Within PBEsol, NbN (space group P6₃mc, no. 186) is found to have an average DOS within approximately ±0.2 eV of the Fermi level of 0.291 states/eV per atom, a mean carrier speed at the Fermi energy of 3.309 10⁵ m/s and a relative energy (rocksalt phase = 0) of 288.5 meV/atom.

Within r²SCAN, AlB2-type ScB2 (space group P6/mmm) is found to have an average DOS within approximately ±0.2 eV of the Fermi level of 0.281 states/eV per atom, a mean carrier speed at the Fermi energy of 6.319 10⁵ m/s, a Hill shear modulus of 202.6 GPa, a Young's modulus E in the Hill approximation of 452.0 GPa, a single-crystal elastic constant C11 of 510.6 GPa and a single-crystal elastic constant C12 of 46.98 GPa. Experiment gives it a Young's modulus of 480 GPa (experiment quoted from Levchenko et al.).

AgPbAlAs₂ (space group Pmmm, no. 47) was studied in SCAN, where its average DOS within approximately ±0.2 eV of the Fermi level equals 0.347 states/eV per atom.

InGaPSb (space group R3m, no. 160) was studied in LDA, where its average DOS within approximately ±0.2 eV of the Fermi level equals 0.165 states/eV per atom and its mean carrier speed at the Fermi energy equals 3.701 10⁵ m/s.

Within r2SCAN+rVV10, ZnO (space group P4/nmm, no. 129) (remark: doubtful) is found to have an average DOS within approximately ±0.2 eV of the Fermi level of 0.026 states/eV per atom.

AgIn (space group Pm3̄m, no. 221) was studied in PBE+D3, where its average DOS within approximately ±0.2 eV of the Fermi level equals 0.386 states/eV per atom and its mean carrier speed at the Fermi energy equals 12.22 10⁵ m/s.

TlInAsBr (space group Fmmm, no. 69) was studied in PBE, where its average DOS within approximately ±0.2 eV of the Fermi level equals 0.163 states/eV per atom.

CoFe (space group R3̄m, no. 166) was studied in r2SCAN+rVV10, where its average DOS within approximately ±0.2 eV of the Fermi level equals 0.790 states/eV per atom, its mean carrier speed at the Fermi energy equals 3.486 10⁵ m/s, its degree of spin polarisation around E_F equals -67.22 % and its largest on-site spin moment equals 2.862 Bohr magnetons. As measured, CoFe (Pm-3m) has an ordered moment of 2.9 μB (for Fe, ordered alloy, neutron diffraction and magnetometer).

Within LDA, LiSnO3 (space group P4mm) is found to have an average DOS within approximately ±0.2 eV of the Fermi level of 0.692 states/eV per atom.

Within PBEsol+D3, LiInOTe (space group Pmm2) (+1.6% biaxial strain in the (001) plane, other dimensions held) is found to have an average DOS within approximately ±0.2 eV of the Fermi level of 0.234 states/eV per atom and a mean carrier speed at the Fermi energy of 4.390 10⁵ m/s.

Within PBE, TaRhRu₂ (space group P4/mmm, no. 123) is found to have an average DOS within approximately ±0.2 eV of the Fermi level of 0.951 states/eV per atom and a mean carrier speed at the Fermi energy of 4.719 10⁵ m/s.

WRu (space group R3̄m, no. 166) was studied in r²SCAN, where its average DOS within approximately ±0.2 eV of the Fermi level equals 0.866 states/eV per atom and its mean carrier speed at the Fermi energy equals 5.962 10⁵ m/s.

Ti₂TaVSi₄ (space group Pmmm, no. 47) (uniaxial [010] strain of +0.75%) was studied in r²SCAN, where its average DOS within approximately ±0.2 eV of the Fermi level equals 0.481 states/eV per atom, its E_strain equals 0.271 meV/atom and its uniaxial stress (tension positive) equals 1.022 GPa.

Within optB88-vdW, MoReS₂Se₂ (space group P6̄m2, no. 187) ((0001)-plane biaxial strain: +2.4%) is found to have an average DOS within approximately ±0.2 eV of the Fermi level of 0.545 states/eV per atom.

Sr₂NbTiO₆ (space group P4/mmm, no. 123) (uniaxial [001] strain of -1.6%) was studied in AM05, where its average DOS within approximately ±0.2 eV of the Fermi level equals 0.200 states/eV per atom.

PtNiCo₂ (space group P4mm, no. 99) was studied in r²SCAN, where its average DOS within approximately ±0.2 eV of the Fermi level equals 0.809 states/eV per atom, its mean carrier speed at the Fermi energy equals 3.206 10⁵ m/s, its degree of spin polarisation around E_F equals -69.08 % and its largest on-site spin moment equals 2.050 Bohr magnetons.